When YIrIn (C2/m, No. 12) (lattice parameters set to YCoIn values) is calculated with r²SCAN+rVV10, the mean density of states in a window of roughly ±0.2 eV centred on EF is 0.583 states/eV per atom.
When TiVS2 (P-31m, No. 162) is calculated with MACE-MPA-0 (machine-learned potential), the average volume per atom is 14.0 Å^3/atom.
We ran r2SCAN on Mg2FeO4 (Cmmm, No. 65) (moments aligned in the same direction) and found that its mean density of states in a window of roughly ±0.4 eV centred on EF is 0.146 states/eV per atom, its spin polarization around the Fermi energy is -97.43 % and its maximum spin magnetic moment on a single atom is 1.914 Bohr magnetons.
When A-lanthanum oxide (strained +3% in shear between [1-100] and [0001]) is calculated with r²SCAN+SOC, the E_strain is 2.986 meV per atom and the τ_shear is 1.947 GPa.
We ran r2SCAN on ZrW2CrC4 (R3m, No. 160) and found that its mean density of states in a window of roughly ±0.2 eV centred on EF is 0.355 states/eV per atom, its spin polarization around the Fermi energy is -6.61 % and its maximum spin magnetic moment on a single atom is 2.434 Bohr magnetons.
We ran PBEsol on Fe14AlSn (Cmmm) and found that its enthalpy of formation is 0.01 eV atom⁻¹.
We ran r2SCAN on cubic molybdenum monocarbide and found that its average volume per atom is 10.4 Å^3/atom.
In the lab, BaAgP (P63/mmc) shows a volume of 25.76 Å³/atom (diffraction). We ran PET-OMat-S (machine-learned potential) on BaAgP (P6_3/mmc, No. 194) and found that its average volume per atom is 26.6 Å^3/atom.
We ran SCAN on lanthanum yttrium oxide (R-3, No. 148) (at p = 9 GPa) and found that its calculated lowest direct bandgap is 4.900 eV.
When Lu3AlO (Pm-3m) is calculated with r2SCAN, the average volume per atom is 19.3 Å^3/atom.
When ThTlCuSe3 (Cmcm, No. 63) is calculated with BEEF-vdW (remark: doubtful: it includes the strain energy of another functional's geometry), the enthalpy of formation is -1.10 eV atom⁻¹.
Measurements on C14H16N2O6 (P-1) at ambient pressure find a volume of 9.51 Å³/atom (298 K, diffraction). When C14H16N2O6 (P-1, No. 2) (at p = 4 GPa) is calculated with HSE06+D3(BJ), the average volume per atom is 7.4 Å^3/atom.